DFT results

With PBEsol, we obtain for CSc2SiTi in P4/mmm a volume per atom of 15.7 Å³/atom.

Calculations on K2SeS in P63mc with r²SCAN yield a volume per atom of 32.1 Å³/atom.

With mBEEF, we obtain for AgCsTe2Zn in I-4m2 a volume per atom of 33.0 Å³/atom.

Calculations on HfMo4Ta in P-3m1 with r²SCAN yield a volume per atom of 16.7 Å³/atom.

As measured, CoGa (Pm-3m) has a volume of 11.98 Å³/atom (diffraction). Calculations on B2 CoGa in Pm-3m with PBEsol yield a volume per atom of 11.5 Å³/atom.

Calculations on BiHfNi in F-43m (+1.5% biaxial strain in the (110) plane) with PBEsol yield a volume per atom of 19.9 Å³/atom.

Experiment gives unstrained CSi (F-43m) a volume of 10.35 Å³/atom (diffraction). Calculations on 3C-CSi in F-43m (+4.5% biaxial strain in the (111) plane) with r²SCAN yield a volume per atom of 11.2 Å³/atom.

Calculations on NbSi2Ti2 in P4/mbm (-3% uniaxial strain along [110]) with PET-OMat-S (machine-learned potential) yield a volume per atom of 15.4 Å³/atom.

Calculations on Cl4SeTe3Zr2 in Cm with PBEsol (remark: doubtful: it relaxed to a cell whose proportions differ from the given one's by over 8%) yield a volume per atom of 27.9 Å³/atom.

Calculations on CSiSn in Cm with HSE06 yield a volume per atom of 16.6 Å³/atom.

With AFQMC, we obtain for zinc-blende BeS in F-43m a volume per atom of 14.3 Å³/atom.

In the lab, CuLaS2 (P21/c) shows a volume of 20.70 Å³/atom (diffraction). Calculations on CuLaS2 in Pmma with HSE06 yield a volume per atom of 24.7 Å³/atom.

With EAM (force field), we obtain for Ni3Ti4W in P4/mmm (remark: doubtful: it relaxed to a cell whose proportions differ from the given one's by over 8%) a volume per atom of 14.9 Å³/atom.

Calculations on Hf2Zr2N3 in I4/mmm with PBEsol yield a volume per atom of 13.3 Å³/atom.

With HSE06+D3(BJ), we obtain for CdPbSeTe in P3m1 (at 3 GPa) a volume per atom of 29.3 Å³/atom.

With r²SCAN, we obtain for CoMoW2 in Ama2 a volume per atom of 14.6 Å³/atom.

Calculations on Al2O11Si2Sn2 in P-1 with rVV10 yield a volume per atom of 14.4 Å³/atom.

With SevenNet-0 (machine-learned potential), we obtain for NiPt in C2/m a volume per atom of 13.5 Å³/atom.

Calculations on Ca2Ni3Sn in R-3m with r²SCAN yield a volume per atom of 17.6 Å³/atom.

Experiment gives CoFe (Pm-3m) a volume of 11.66 Å³/atom (diffraction). Calculations on B2 CoFe in Pm-3m with HSE06 yield a volume per atom of 11.8 Å³/atom.

With PET-OMat-S (machine-learned potential), we obtain for Cd3PbSe4 in Pm-3m a volume per atom of 25.4 Å³/atom.

Calculations on Be3MgSeTe3 in R3m with HSE06 yield a volume per atom of 23.5 Å³/atom.

In experiments on AsCsF4 (P21), the volume is 21.10 Å³/atom (diffraction). Calculations on AsCsF4 in C2 with LDA yield a volume per atom of 18.9 Å³/atom.

With r²SCAN+rVV10, we obtain for B2HfNi2 in I4/mmm a volume per atom of 10.0 Å³/atom.

Calculations on Ba3CaSe4 in Cmmm with r²SCAN yield a volume per atom of 34.1 Å³/atom.

With r²SCAN, we obtain for InAlGa2O6 in Cm a volume per atom of 11.0 Å³/atom.

With PET-MAD-S 1.6 (machine-learned potential), we obtain for Sr3N2 in P-3m1 (remark: doubtful: it relaxed to a cell whose proportions differ from the given one's by over 8%) a volume per atom of 26.7 Å³/atom.

Calculations on AuTa2 in I4/mcm with PET-OMat-S (machine-learned potential) yield a volume per atom of 18.4 Å³/atom.

With r²SCAN, we obtain for B4TaV in P6/mmm (2 + 2 superlattice) a volume per atom of 8.4 Å³/atom.

When PV (P63/mmc) is measured, the volume is 13.62 Å³/atom (diffraction). With PET-MAD-S 1.6 (machine-learned potential), we obtain for PV in Pnma a volume per atom of 13.2 Å³/atom.

With HSE06, we obtain for Ca6Se8Zr in Fm-3m (at 2 GPa) a volume per atom of 26.3 Å³/atom.

Calculations on As2Au2CaSr in Imm2 with r²SCAN+D3(BJ)-ATM yield a volume per atom of 23.2 Å³/atom.